Computed values

Ba2SrTi3O9 [Pmm2]; rigid-ion Morse (force field) (remark: doubtful); atomic volume: 12.6 Å³ per atom
rock-salt InN [Fm-3m]; DFT (PBEsol); atomic volume: 12.5 Å³ per atom; vs lab value: InN (P63mc): volume = 15.39 Å³/atom (diffraction)
α′-CoFe; r²SCAN+rVV10; atomic volume: 11.3 Å³ per atom; vs lab value: volume = 11.66 Å³/atom (diffraction)
Hg2S6TeZn5 [R3m], +1% biaxial strain in the (0001) plane; SevenNet-l3i5 (machine-learned potential); atomic volume: 23.7 Å³ per atom
Hf2O9Pb3Zr [Amm2]; DFT (PBEsol); atomic volume: 14.2 Å³ per atom
COSc2 [R-3m], +0.8% biaxial strain in the (0001) plane; DFT (PBEsol); atomic volume: 11.9 Å³ per atom
MoN2Ta [P63/mmc]; DFT (PBE); atomic volume: 10.5 Å³ per atom
GeO4Sn3 [Cm]; rev-vdW-DF2; atomic volume: 17.1 Å³ per atom
omega-titanium, -1.6% biaxial strain in the (11-20) plane; DFT (PBEsol); atomic volume: 16.1 Å³ per atom; vs lab value: unstrained Ti (P63/mmc): volume = 17.64 Å³/atom (diffraction)
CoGeNi3Si3 [Pm], at 1.5 GPa; DFT (PBEsol); atomic volume: 11.9 Å³ per atom
O5TaV [P2/m]; MACE-MPA-0 (machine-learned potential); atomic volume: 13.2 Å³ per atom; vs lab value: O5TaV (Pnma): volume = 16.19 Å³/atom (diffraction)
MoTaW2 [P2/m]; EAM (force field); atomic volume: 16.3 Å³ per atom
L11 CuNi; DFT (LDA); atomic volume: 10.3 Å³ per atom
Sn2GeSi3N8 [Pm], -0.5% biaxial strain in the (001) plane; DFT (PBEsol); atomic volume: 12.5 Å³ per atom
Li3MnNi3O8 [C2/m]; PBE+U; atomic volume: 9.3 Å³ per atom
marcasite-type nickel diantimonide; DFT (PBEsol); atomic volume: 21.5 Å³ per atom; vs lab value: volume = 19.00 Å³/atom (diffraction)